[vdW-DF2] Zr3NiLiCuAl3 [P-62c], at 12 GPa: volume per atom = 15.8 Å3/atom
[HSE06+D3(BJ)] As₄Te₃S₃ [Cm, no. 8]: theoretical minimum direct energy gap = 1.182 eV
[r2SCAN meta-GGA] Mg₂HgZnSe₃S [Cm, no. 8]: electron band mass = 0.17 m₀
[DFT-LDA] TiCr₅Ga₂ [P4̄m2, no. 115], [100] axis strained by +3%, remaining dimensions unchanged: density of states N(E) averaged over approximately EF ± 0.2 eV = 0.830 states/eV per atom
[PET-OMAD-S (machine-learned potential)] wurtzite-stannite Cu₂ZnGeSe₄, (100) biaxial strain, ε = +0.8%: volume per atom = 21.6 Å3/atom [lab value: unstrained Cu2ZnGeSe4 (I-42m): volume 21.73 Å³/atom (diffraction)]
[DFT (PBEsol)] BaVH6 [R-3]: theoretical band gap = 0.00 eV
[DFT (PBEsol)] HfZrTi₂Se₈, two-dimensional crystal: theoretical band gap = 0.00 eV
[r2SCAN+D3(BJ)] SiTe [C2, no. 5], [100] axis strained uniaxially by +1%: volume per atom = 30.9 Å3/atom